Simulation summary

When orthorhombic BaBiO2I (Cmcm, No. 63) is calculated with r2SCAN+rVV10, the bulk modulus is 40 GPa. When Au2TiIn (Fm-3m) is calculated with DFT-r2SCAN, the largest atomic moment is 0.55 μB, the magnetisation is 0.00 T, the size of the spin polarisation at Fermi level is 0.0 % and the lead of parallel spins over the best other order is -8 meV per magnetic atom. When Sb2O2(SO4) (P21212) is calculated with DFT-PBE, the net magnetic moment is 0.00 μB/atom. When monoclinic UTiO4 (P2/c, No. 13) is calculated with DFT-r2SCAN, the density is 7.98 g/cm³, the energy above competing phases is 22 meV/atom and the cohesive energy is 7.07 eV/atom. When monoclinic RbIn3S5 (P2/m, No. 10) is calculated with r2SCAN+rVV10, the density is 4.44 g/cm³, the energy above competing phases is -6 meV/atom and the cohesive energy is 3.66 eV/atom. When orthorhombic U2BC (Cmcm, No. 63) is calculated with DFT-PBE, the formation energy is -0.22 eV/atom. When rhombohedral BaCo(CO3)2 (R-3, No. 148) is calculated with DFT-r2SCAN, the density is 4.26 g/cm³, the energy above competing phases is 26 meV/atom and the cohesive energy is 5.79 eV/atom. We ran DFT-r2SCAN on monoclinic AlSi2P5 (Cm, No. 8) and found that its density is 2.92 g/cm³, its energy above competing phases is 41 meV/atom, its cohesive energy is 4.00 eV/atom and its states at Fermi level is 0.04 per eV per atom. We ran vdW-DF-cx on orthorhombic Na2PtSe2 (Cmc2_1, No. 36) and found that its net magnetic moment is 0.00 μB/atom. When tetragonal Rb2TcOF4 (P4/mmm, No. 123) is calculated with DFT-r2SCAN, the volume is 18.9 Å³/atom. When FeSi-type MnSi (j: 1.0, double counting: fixed, kelvin: 600) is calculated with PBEsol+DMFT at 600 K with J = 1 eV and a fixed double counting, the magnetic ions' share of the states at the poorer edge of the gap by DMFT, taken as 0 if there is no gap or a wide band sets it is 0.0 %. We ran DFT-PBE on cubic Cs2KCoCl6 (Fm-3m, No. 225) and found that its volume is 30.3 Å³/atom. When monoclinic CoCrO(PO4) (C2/c, No. 15) is calculated with DFT-r2SCAN, the volume is 10.7 Å³/atom. When PbAuCl2F (Cmme) is calculated with DFT-HSE06, the volume is 25.9 Å³/atom. When rhombohedral Rb3YCl6 (R-3c, No. 167) is calculated with HSE06, of the electrons alone, at long wavelengths, the refractive index is 1.506 and the birefringence is 0.034. When triclinic BiCrO3 (P1, No. 1) is calculated with the learned potential PET-OMATPES, at its own relaxed structure and not DFT's, the volume in a learned potential, at its own relaxed structure is 13.21 Å³ per atom, the formation energy in a learned potential, at its own relaxed structures is -1.730 eV per atom and the energy above rivals in a learned potential, at its own relaxed structures is 160 meV per atom. Measurements on BiCrO3 (C2/c) find a volume of 11.79 Å³/atom (130 K, diffraction). When Pb(IO3)2 (Aea2) is calculated with DFT-PBE, the formation energy is -0.54 eV/atom. Experiment gives Pb(IO3)2 (phase not stated) a formation enthalpy of -489 kJ/mol, or -0.563 eV/atom. We ran DFT-r2SCAN on orthorhombic Tc4CH (Cmcm, No. 63) and found that its net magnetic moment is 0.00 μB/atom. When monoclinic Rb4CO2(C2O4)2 (P2/m, No. 10) is calculated with DFT-r2SCAN, the volume is 17.1 Å³/atom. We ran DFT-HSE06 on tetragonal LiAgI2 (P4/nmm, No. 129) and found that its theoretical least direct gap is 3.65 eV. When Hf3V3Ga2B (P-62m) is calculated with DFT-r2SCAN, the volume is 15.6 Å³/atom. When cubic Ti6TlSb (Pm-3, No. 200) is calculated with DFT-r2SCAN, the theoretical band gap is 0.00 eV. We ran r2SCAN+rVV10 on tetragonal SrCrCl4 (I4/mcm, No. 140) and found that its largest atomic moment is 3.40 μB, its magnetisation is 0.00 T and its lead of parallel spins over the best other order is -10 meV per magnetic atom. We ran DFT-HSE06 on orthorhombic SrLa2H8 (Immm, No. 71) and found that its volume is 12.2 Å³/atom. When rhombohedral ordered Ba0.5Sr0.5BiO3 (R3, No. 146) is calculated with DFT-r2SCAN, the volume is 16.2 Å³/atom. When orthorhombic BaMn2S3 (Cmcm, No. 63) is calculated with DFT-PBE, the volume is 22.8 Å³/atom. We ran DFT-r2SCAN on orthorhombic SrSiO3 (Pna2_1, No. 33) and found that its net magnetic moment is 0.00 μB/atom. When rhombohedral AgScSe2 (R-3m, No. 166) is calculated with r2SCAN+rVV10, the shear modulus is 20 GPa and the Young's modulus is 55 GPa. When NiO(OH) (R-3m) is calculated with DFT-r2SCAN, the volume is 8.4 Å³/atom. When orthorhombic ZnAlPSe (Pmc2_1, No. 26) is calculated with DD-RSH-CAM with spin-orbit coupling, the theoretical excess of the least direct gap over the band gap by DD-RSH-CAM is 0.00 eV. When FeReO5 (P4/n) is calculated with DFT-r2SCAN, the formation energy is -1.57 eV/atom. When cubic Lu4Ru7Ge6 (Im-3m, No. 229) is calculated with DFT-PBE, the volume is 16.8 Å³/atom. Experimentally, Lu4Ru7Ge6 (Im-3m) has a volume of 16.45 Å³/atom (diffraction).